With HSE, we obtain for Sm2BeB2O7 (P212121) a formation energy of -3.10 eV per atom.

Calculations on MnPtAl (P6₃/mmc, No. 194) with GGA-PBE yield a largest atomic moment of 3.46 μB, a magnetisation of 0.00 T, a size of the spin polarisation at Fermi level of 0.0 % and a lead of parallel spins over the best other order of -45 meV per magnetic atom.

Calculations on CdIn₄Sb₄Se (R3m, No. 160) with HSE yield a theoretical least direct gap of 0.32 eV.

Calculations on ThPd₂In (P6₃/mmc, No. 194) with r²SCAN yield a magnetic moment of 0.00 μB per atom.

Measurements on MgI2 (trigonal, P-3m1) find a formation enthalpy of -364 kJ/mol. Calculations on MgI₂ (I4̄2d, No. 122) with HSE06+D3 yield a formation energy of -1.11 eV per atom.

With r²SCAN+rVV10, we obtain for TiSnF₈ (P1̄, No. 2) a volume of 12.7 Å³ per atom.

Calculations on GdZnAl (P6₃/mmc, No. 194) with r²SCAN yield a bulk modulus of 73 GPa.

Calculations on CoSbO₄ (P2/c, No. 13) with r²SCAN+U yield a theoretical band gap of 1.89 eV.

Calculations on BaMg₂Ag₂ (I4/mmm, No. 139) with GGA-PBE yield a volume of 27.1 Å³ per atom.

Measurements on Sr2SiS4 (P21/m) find a band gap of 4.35 eV (monoclinic P21/m, powder, diffuse reflectance). With r²SCAN, we obtain for Sr₂SiS₄ (P2₁/m, No. 11) a theoretical least direct gap of 3.58 eV.

With r²SCAN, we obtain for NbCo₂Zn (Fm3̄m, No. 225) a largest atomic moment of 1.37 μB, a magnetisation of 0.00 T, a size of the spin polarisation at Fermi level of 0.0 % and a lead of parallel spins over the best other order of -95 meV per magnetic atom.

Calculations on Cu₂HgS₂ (P2₁/c, No. 14) (no spin) with r²SCAN yield a volume of 20.1 Å³ per atom.

Calculations on Mn₂OSe (P4̄m2, No. 115) with r²SCAN+rVV10 yield a magnetic moment of 0.00 μB per atom.

With r²SCAN, we obtain for VGaB₂ (P3m1, No. 156) a density of 5.57 g/cm³, an energy above competing phases of 239 meV/atom, a cohesive energy of 5.32 eV/atom and a states at Fermi level of 0.22 per eV per atom.

Calculations on Pb3WO6 (P21/c) with r²SCAN yield a formation energy of -1.68 eV per atom.

With r²SCAN with spin-orbit coupling, self-consistent, we obtain for MnOsF₇ (P3m1, No. 156) a self-consistent anisotropy constant K in r2SCAN of 15.88 MJ/m³ and a self-consistent anisotropy energy per magnetic atom in r2SCAN of 7.260 meV.